Calculated properties

crystal; space group; case; method; result; measured
B2 MgY; Pm-3m; -; DFT-PBEsol; V/N 27 Å^3/atom; volume 27.20 Å³/atom (diffraction)
rock-salt lead monoselenide; -; uniaxial [001] strain of +4.5%; DFT-PBEsol; V/N 29 Å^3/atom; unstrained PbSe (Fm-3m): volume 28.71 Å³/atom (diffraction)
columbium; -; biaxial ε∥ = +1.5%, (001) plane; optB86b-vdW; "N(E) within ~0.2 eV of EF 1.521 states/eV per atom; average vF 5.506 10⁵ m/s; Drude ħω_p (rms average over x, y and z) 9.245 eV; intraband plasma energy for polarisation parallel to the basal plane 9.144 eV; Drude plasma frequency for light polarized along c 9.444 eV; product of resistivity and electron mean free path, averaged over directions 3.875 10⁻¹⁶ Ω m²"; unstrained Nb (Im-3m): plasma energy 7.91 eV (from infrared Drude fit, optical), product of resistivity and mean free path 3.7 10⁻¹⁶ Ω m² (the empirical constant of Goodman and Kuhn)
ordered Sc0.5In0.5N; P3m1, trigonal; -; DFT-PBEsol; "unit cell dimension a 3.530 Å; unit cell dimension c 5.447 Å; density 5.305 g cm⁻³; average distance from each atom to its closest neighbor 2.107 Å; min. In–1NN distance 2.145 Å; distance from In to its farthest first-shell neighbor 2.174 Å"; -
IrO2; P42/mnm; at 1.5 GPa; RPBE; V/N 11 Å^3/atom; IrO2 (P42/mnm) at ambient pressure: volume 10.68 Å³/atom (diffraction)
Sc4Ni3PdSb4; P-43m, cubic; -; DFT-PBEsol; E_form -1.0 eV per atom; -
magnesium carbodiimide; R-3m, rhombohedral; biaxial ε∥ = -1.2%, (0001) plane; GLLB-SC; conduction-band effective mass 1.03 m₀; -
Hf2Ge; I4/mcm; +1.5% biaxial strain in the (001) plane, other dimensions held; SevenNet-l3i5 (machine-learned potential); "E(ε) − E(0) 8.423 meV atom⁻¹; mean in-plane normal stress in the tension-positive convention 4.478 GPa"; -